DFT results

crystal	space group	case	theory	remark	result	measured
C3 Si2 Ti1	P3m1, trigonal	-0.5% isotropic strain within the (10-10) plane	RS-DDH	-	calculated band gap E_g 1.8 eV	-
Cd6 S1 Se3 Te2	P31m, trigonal	-	LDA	-	harmonic mean of the directional hole effective masses 0.150 mₑ; polycrystalline shear modulus in the Voigt-Reuss-Hill approximation 15.89 GPa; VRH Young's modulus 43.34 GPa; maximum phonon frequency at Γ (simulation cell) 279.0 cm^-1; Hill-averaged Poisson ratio 0.364; polycrystalline P-wave velocity 3.593 km s⁻¹	-
Ca4 Cl1 I1 N2	P-6m2, hexagonal	uniaxial [11-20] strain of -2%	r2SCAN0	-	calculated band gap E_g 4.3 eV	-
Au2 Ba1 Ca1 Zn1	I-4m2, tetragonal	-	PET-OMAD-S (machine-learned potential)	-	minimum optical phonon frequency ω_min at the Γ point (imaginary modes negative) 36.24 cm^-1	-
As1 Na1 Sr1	F-43m, cubic	-	optB88-vdW	-	volume per atom 31 Å^3/atom	As1 Na1 Sr1 (P-62m): volume = 27.04 Å³/atom (diffraction)
Al2 As3 Ga1	I-4m2, tetragonal	3 GPa	evGW0@r2SCAN	-	calculated lowest direct band-gap energy E_dir 2.145 eV	-
Fr2LuInI6	Fm-3m	-	PBEsol	-	volume per atom 47 Å^3/atom	-
Ba1 Cu2 P2 Sr1	P-3m1, trigonal	-	PET-OMAD-S (machine-learned potential)	-	K_0 64 GPa	-
As1 Nb1 O4	I41/a, tetragonal	-	r2SCAN+rVV10	-	volume per atom 11 Å^3/atom	-
Mn1 Ni2 O6	P-31m, trigonal	-	r2SCAN+rVV10	doubtful	length of lattice vector c 4.393 angstrom	-
Au1 Pt5	P4/mmm, tetragonal	-1.2% isotropic strain within the (001) plane	r2SCAN+SOC	-	near-Fermi-level density of states (DOS, window half-width ≈ 0.2 eV) 1.219 states/eV per atom; ⟨σ_∥⟩ (tension positive) -2.799 GPa	-
Cs2NiF5	P4/mmm	-3.6% uniaxial strain along [001]	sX-LDA	-	total magnetic moment per atom 0.0 Bohr magnetons per atom	-
CoSc3N	Pm-3m	-	LDA	-	total magnetic moment per atom 0.0 Bohr magnetons per atom	-
Co1 Ge2 Ir1	Pmn21, orthorhombic	-	PBEsol	-	volume per atom 14 Å^3/atom	-
Ag2 Ga1 In1 O4	P-6m2, hexagonal	-	r²SCAN	-	volume per atom 13 Å^3/atom	-
Fe4 Pd1 Zr1	F-43m, cubic	-	r²SCAN	-	total magnetic moment per atom 1.6 Bohr magnetons per atom	-
HgZn3S4	P-43m	-	PET-OMAD-S (machine-learned potential)	-	minimum optical phonon frequency ω_min at the Γ point (imaginary modes negative) 50.64 cm^-1	-
Al1 Ga2 N4 Sc1	P2/m, monoclinic	-	TASK	-	effective mass of electrons 0.33 mₑ	-
Mg1 O5 Zn4	R-3m, rhombohedral	-	mBEEF	doubtful	harmonic mean of the directional hole effective masses 1.141 mₑ	-
Al4 In1 P5	I-4, tetragonal	-	LDA	-	calculated lowest direct band-gap energy E_dir 1.950 eV	-
lithium thiophosphate	I-42m, tetragonal	same cell size and shape as Li3PSe4	HISS	-	calculated lowest direct band-gap energy E_dir 4.527 eV	-
YHfAl6	P-6m2	-	PBEsol	-	stiffness matrix element C33 168.2 GPa; stiffness matrix element C44 82.15 GPa; Hill-averaged Poisson ratio 0.275; polycrystalline P-wave velocity 5.639 km s⁻¹; transverse wave speed c_T in a polycrystalline solid 3.140 km s⁻¹; θ_D from elastic constants 398.6 K	-
BaCu3O4	Cmmm	+1.5% uniaxial strain along [001]	LDA	-	near-Fermi-level density of states (DOS, window half-width ≈ 0.2 eV) 0.407 states/eV per atom; largest single-site spin moment (m_max) 0.000 Bohr magnetons	-
Mo4 Nb1 W1	Cmm2, orthorhombic	-	PBEsol	-	polycrystalline P-wave velocity 6.056 km s⁻¹; transverse wave speed c_T in a polycrystalline solid 3.193 km s⁻¹; θ_D from elastic constants 424.3 K	-
TaRhCoMn	I-4m2	-	PBEsol	-	volume per atom 13 Å^3/atom	-
KSrBiI6	P312	on the lattice of KCaBiI6	DD-PBE0	-	calculated band gap E_g 4.4 eV	-
Au1 Cs1 S1	Cmcm, orthorhombic	-	LDA	-	volume per atom 30 Å^3/atom	-
As1 Cu4	I4/m, tetragonal	uniaxial [110] strain of +2.4%	WC	-	near-Fermi-level density of states (DOS, window half-width ≈ 0.2 eV) 0.299 states/eV per atom	-
Cu1 Mg1 Pd2	Fm-3m, cubic	-	optB88-vdW	-	near-Fermi-level density of states (DOS, window half-width ≈ 0.2 eV) 0.180 states/eV per atom; average v_F 9.607 10⁵ m/s	-
Ti2CuAl3	R-3m	+2.25% biaxial strain in the (11-20) plane	LDA	-	volume per atom 15 Å^3/atom	-
CuAlTe2	I-42d	-	r²SCAN	-	stiffness matrix element C44 36.94 GPa; maximum phonon frequency at Γ (simulation cell) 320.4 cm^-1; Hill-averaged Poisson ratio 0.300; polycrystalline P-wave velocity 4.272 km s⁻¹; transverse wave speed c_T in a polycrystalline solid 2.283 km s⁻¹; θ_D from elastic constants 251.8 K	Debye temperature = 303 K (chalcopyrite)
Li1 Te2 Y1	R-3m, rhombohedral	-	PET-MAD-S 1.6 (machine-learned potential)	-	minimum optical phonon frequency ω_min at the Γ point (imaginary modes negative) 93.29 cm^-1	-